First-principles data

Na4CuPdF8 in P-1
functional: vdW-DF-C09
volume: 12.6 A^3/atom

CrNbN2 in #156
functional: PET-OMat-S (machine-learned potential)
volume: 12.0 A^3/atom

InCuGe2O6 in #146
functional: DFT (PBE)
volume: 11.3 A^3/atom

rock salt LaTe in #225
functional: PET-OMat-S (machine-learned potential)
volume: 34.1 A^3/atom
observed: volume = 32.91 Å³/atom (diffraction)